| compound | symmetry | system | theory | remark | result | expt. |
|---|---|---|---|---|---|---|
| RuCoNiSi$_{6}$ (ruthenium cobalt nickel silicide) | P3m1, trigonal | - | DFT-LDA | - | density of states N(E) averaged over approximately E$_{F}$ ± 0.2 eV 0.385 states/eV per atom | - |
| Nb$_{2}$MoRu$_{9}$ intermetallic | P4/mmm, tetragonal | pressure: 2 GPa | GGA-PBE | - | cell volume per atom 14.5 Å3/atom | - |
| RuAl2 | I4/mmm | +2% uniaxial strain along [100] | SevenNet-0 (machine-learned potential) | - | strain energy per atom 1.638 meV atom⁻¹; uniaxial stress (+ tensile, − compressive) 1.865 GPa | - |
| In4NPAs2 | Cm | - | PET-OMat-S (machine-learned potential) | - | incompressibility 59 GPa | - |
| wurtzite cadmium selenide | P6$_{3}$mc, hexagonal | - | GGA-PBE | - | wavenumber of the lowest-lying optical phonon at the Brillouin zone centre (negative if imaginary) 30.68 cm-1 | - |
| In5GaSe6 | - | sheet, +1% biaxial strain in its plane | GGA-PBEsol | - | strain energy per atom 1.099 meV atom⁻¹; average in-plane stress (tensile positive) 0.715 N/m | - |
| Ti$_{2}$NbVS$_{8}$ (titanium niobium vanadium sulfide) | Pmmm, orthorhombic | +4.5% [010]/[100] shear strain | AM05 | - | total magnetic moment per atom 0.00 μ_B/atom | - |
| rhodium germanide | P6$_{3}$mc, hexagonal | - | GGA-PBEsol | - | density of states N(E) averaged over approximately E$_{F}$ ± 0.2 eV 0.521 states/eV per atom | - |
| calcium metatantalate | Fm-3m, cubic | - | SevenNet-0 (machine-learned potential) | - | shear modulus (VRH average) 104.4 GPa; Hill Young's modulus E$_{H}$ 267.4 GPa; stiffness matrix element C11 452.5 GPa; stiffness matrix element C12 78.90 GPa; stiffness matrix element C44 69.21 GPa; VRH Poisson's ratio 0.281 | - |
| NbTiN$_{2}$ (niobium titanium nitride) | P-6m2, hexagonal | - | GGA-PBE | - | E$_{f}$ -1.33 eV/atom | - |
| Sc$_{2}$Ge$_{2}$Te$_{5}$ | P-3m1, trigonal | (0001) biaxial strain, ε = +1% | rev-vdW-DF2 | - | lattice parameter a 4.211 angstrom; cell length c 16.94 angstrom; calculated density 5.574 g/cm^3; average nearest-neighbor distance ⟨d$_{NN}$⟩ 2.926 angstrom; minimum distance from Te to its nearest neighbors 2.851 angstrom; largest Te–ligand distance in the first coordination shell 3.076 angstrom | - |
| Ru2MnSn | Fm-3m | - | r²SCAN | not the ground state | Debye characteristic temperature from elastic data 423.0 K | - |
| CdZnTe2 | P3m1 | +2% biaxial strain in the (0001) plane | bond-order (force field) | - | cell volume per atom 31.5 Å3/atom | - |
| Sc$_{3}$InBN$_{5}$ | R3m, rhombohedral | - | GGA-PBE | - | cell volume per atom 10.6 Å3/atom | - |
| Al4TeSeS2 | P3m1 | - | rVV10 | - | wavenumber of the lowest-lying optical phonon at the Brillouin zone centre (negative if imaginary) 22.81 cm-1 | - |
| SnSiO4 | Cmmm | -1.5% biaxial strain in the (001) plane | GGA-PBEsol | without LO-TO splitting | ω$_{max}$(Γ) 858 cm-1 | - |
| thorium titanate | C2/c, monoclinic | - | GGA-PBEsol | - | cell volume per atom 12.0 Å3/atom | volume = 12.07 Å³/atom (diffraction) |
| indium oxychloride | - | isolated sheet, ε$_{biax}$ = +2.4% in plane | GGA-PBE | - | calculated smallest valence-to-conduction band gap at the same k-point 2.628 eV | - |
| LaGd$_{3}$S$_{6}$ (lanthanum gadolinium sulfide) | P3m1, trigonal | - | r2SCAN+rVV10 | - | directionally averaged hole effective mass (harmonic mean) 0.432 m₀; highest spin moment of any atom 6.962 μ_B | - |
| iron(III) oxide | R-3c, rhombohedral | (0001) biaxial strain, ε = -4.5% | GGA-PBEsol | - | cell volume per atom 8.2 Å3/atom | unstrained Fe2O3 (C2/c): volume = 10.07 Å³/atom (293 K, diffraction) |
| ordered Hf$_{0.5}$Zr$_{0.5}$Se$_{2}$ | Pc, monoclinic | (010) biaxial strain, ε = +1% | GGA-PBEsol | - | calculated smallest valence-to-conduction band gap at the same k-point 0.966 eV | - |
| YAl$_{3}$N$_{4}$ (yttrium aluminum nitride) | Pm-3m, cubic | - | GGA-PBE | - | calculated electronic band gap 1.48 eV | - |
| hafnium mononitride | P6$_{3}$/mmc, hexagonal | - | GGA-PBE | - | density of states N(E) averaged over approximately E$_{F}$ ± 0.2 eV 0.265 states/eV per atom | - |
| AgPbSn | Fmmm | - | r²SCAN | - | cell volume per atom 25.0 Å3/atom | - |
| Ni$_{6}$InAs (nickel indium arsenide) | P4/mmm, tetragonal | - | MACE-MPA-0 (machine-learned potential) | - | stiffness matrix element C44 88.64 GPa | - |
| Mn3Co3Sn2 | P-4m2 | on the lattice of Mn3Co3Ga2 | GGA-PBEsol | doubtful | total magnetic moment per atom 1.04 μ_B/atom | - |
| BiAs$_{2}$SbSe$_{3}$Te$_{3}$ | - | isolated sheet | GGA-PBEsol | doubtful | ionization potential (IP) 5.30 eV | - |
| Au$_{2}$AgSn intermetallic | Amm2, orthorhombic | under uniaxial strain of +3% in the [001] direction | GGA-PBEsol | - | density of states N(E) averaged over approximately E$_{F}$ ± 0.2 eV 0.287 states/eV per atom; uniaxial stress (+ tensile, − compressive) 0.767 GPa | - |
| InGa$_{2}$N$_{3}$ (indium gallium nitride) | I-4m2, tetragonal | under uniaxial strain of -1% in the [001] direction | GGA-PBEsol | - | average strain perpendicular to the loading direction 0.376 % | - |
| ordered Sn$_{0.5}$Si$_{0.5}$C | P-4m2, tetragonal | - | r²SCAN | - | calculated smallest valence-to-conduction band gap at the same k-point 2.380 eV | - |
| Au$_{2}$ZnO$_{4}$ (gold zinc oxide) | I4$_{1}$/amd, tetragonal | - | GGA-PBEsol | - | stiffness matrix element C13 57.07 GPa; stiffness matrix element C33 51.64 GPa; stiffness matrix element C44 14.50 GPa; VRH Poisson's ratio 0.351; polycrystalline longitudinal sound velocity 3.609 km/s; transverse elastic wave velocity in the polycrystal 1.731 km/s | - |
| cubic double perovskite Sr2CdWO6 | Fm-3m | at 2 GPa | r²SCAN | doubtful | CBM effective mass 2.11 m₀ | - |